GGA-PBEsol predicts that LuFe$_{2}$CoC [P4/mmm] (lattice fixed to that of ScFe$_{2}$CoC) has a magnetic moment of 0.05 μ_B/atom.

DFT-LDA predicts that Heusler TiCo$_{2}$Al [Fm$\bar{3}$m] ([001] axis strained uniaxially by +1%) has a magnetic moment of 0.13 μ_B/atom. When unstrained TiCo2Al (Fm-3m) is measured, the net moment is 0.185 μB/atom.

PBEsol+SOC predicts that B2 MnPd (biaxial ε$_{∥}$ = +2.4%, (001) plane) (remark: not the ground state) has a magnetic moment of 2.21 μ_B/atom.

r²SCAN gives MnCu$_{3}$Te$_{4}$ [P$\bar{4}$3m] a magnetic moment of 0.36 μ_B/atom.

GGA-PBEsol predicts that CrMnPt6 [P4/mmm] has a magnetic moment of 0.84 μ_B/atom.

r2SCAN+rVV10 predicts that RhCuF$_{6}$ [C2/m] (C2/m chemical order, 33% hetero-pairs) has a magnetic moment of 0.25 μ_B/atom.

r2SCAN+rVV10 predicts that Pd$_{2}$Co$_{3}$Pt$_{2}$Ni [I$\bar{4}$m2] has a magnetic moment of 1.09 μ_B/atom.

PBEsol+SOC predicts that LaCoAs [I4$_{1}$md] (lattice fixed to that of LaPtAs) has a magnetic moment of 0.22 μ_B/atom.

AM05 gives Co$_{2}$PdCu$_{2}$ [C2/m] (120° magnetic spiral) a magnetic moment of 0.00 μ_B/atom.

r²SCAN predicts that B20 MnSi (+1% equibiaxial strain in (110), other strain components zero) has a magnetic moment of 1.00 μ_B/atom. When unstrained MnSi (cubic B20, P213) is measured, the saturation moment per atom is 0.2 μB (single crystal, SQUID magnetometry).

OFR2 predicts that Fe$_{2}$CoAlC [P4/mmm] (under an applied pressure of 3 GPa) has a magnetic moment of 0.40 μ_B/atom.

PBEsol+SOC predicts that C$_{14}$H$_{24}$CoN$_{2}$O$_{15}$P$_{4}$ [C2/c] (remark: doubtful: the run may have ended in a false, metastable or unconverged electronic or spin state) has a magnetic moment of 0.02 μ_B/atom.

r2SCAN+SOC gives NbCu$_{2}$ [Fd$\bar{3}$m] (remark: doubtful: the run may have ended in a false, metastable or unconverged electronic or spin state) a magnetic moment of 0.00 μ_B/atom.

HLE17 predicts that MoSn$_{2}$O$_{6}$ [P4$_{2}$/mnm] has a magnetic moment of 0.22 μ_B/atom.

r²SCAN predicts that FePt$_{6}$Ni [P4/mmm] (biaxial ε$_{∥}$ = +1%, (001) plane) has a magnetic moment of 0.79 μ_B/atom.

HSE predicts that Pt$_{5}$Ni$_{3}$ [I$\bar{4}$m2] has a magnetic moment of 0.61 μ_B/atom.